Computed values

Within MACE-MPA-0 (machine-learned potential), orthorhombic lithium scandium indium sulfide (Li₂ScInS₄) [P222₁, No. 17] (remark: without LO-TO splitting) is found to have an ω_max(Γ) of 388 cm⁻¹.
Within HSE06, triclinic ZnCd₄S₄Se [P1, No. 1] (-1.5% uniaxial strain along [010]) is found to have a distance from S to its farthest first-shell neighbor of 2.553 Å and an average strain perpendicular to the loading direction of 0.508 %.
tetragonal carbon diselenide (CSe₂) [P4₂/mnm, No. 136] (at 0.5 GPa) was studied in PBEsol+D3(BJ), where its calculated minimum direct energy gap equals 1.720 eV.
Within r2SCAN, hexagonal tantalum niobium molybdenum phosphide (Ta₂Nb₂MoP₅) [P6̄m2, No. 187] (-1.5% uniaxial strain along [11-20]) is found to have an average strain perpendicular to the loading direction of 0.371 %.
Within LDA, trigonal iridium silicide (Ir₃Si₂) [P3̄m1, No. 164] (+2% biaxial strain in the (0001) plane) is found to have a cell volume per atom of 14.2 Å³/atom.
hexagonal palladium(II) selenide (PdSe) [P6₃mc, No. 186] was studied in r2SCAN, where its average DOS within approximately ±0.2 eV of the Fermi level equals 0.829 states/eV per atom and its average band velocity magnitude at E_F equals 4.801 10⁵ m/s.
Sc3Ti5N8 [R-3m] was studied in r2SCAN, where its cell volume per atom equals 10.1 Å³/atom.
As measured, SmNiO3 (Pnma) has a volume of 10.96 Å³/atom (diffraction). cubic perovskite samarium nickelate (started as P4/mmm) was studied in MACE-MPA-0 (machine-learned potential), where its cell volume per atom equals 11.1 Å³/atom.